Computed values

Within SCAN, a 2D sheet of SnS₂ (+3% biaxial strain in its plane) is found to have an energy relative to the unstrained cell of 19.64 meV/atom and a mean in-plane stress, positive in tension of 2.563 N/m. C₁₄H₁₈Ag₂Cl₄N₂ (C2/m) was studied in HISS, where its computed smallest direct gap equals 1.919 eV and its hole mass (harmonic mean over directions) equals 3.001 m_e. Within GGA-PBEsol, HgSe (P3₂21) (+2.4% uniaxial strain along [1-100]) (remark: doubtful: two programs disagree under PBEsol) is found to have a hole mass (harmonic mean over directions) of 1.385 m_e. As measured, unstrained HgSe (zinc blende, F-43m) has a hole mass of 0.78 m_e. Within GGA-PBEsol, Mg2NiCu (Fm-3m) is found to have a volume of 14 Å³ per atom. cubic K2SnCl6 (Fm-3m) (+2% biaxial strain in the (001) plane) was studied in LDA, where its volume equals 25 Å³ per atom. In the lab, unstrained K2SnCl6 (Fm-3m) shows a volume of 27.64 Å³/atom (diffraction). Mg₅Pt₃ (Cmmm) was studied in r²SCAN (remark: doubtful), where its lattice constant a equals 7.022 Å. Within GGA-PBEsol, alpha-Bi (+1.5% uniaxial strain along [11-20], other dimensions held) (remark: doubtful: the k-mesh, or the interpolation on it, may be too coarse) is found to have a density of states within about 0.2 eV of the Fermi level of 0.106 states/eV per atom. Within GGA-PBEsol, TaMo3O8 (R-3) is found to have a volume of 10 Å³ per atom.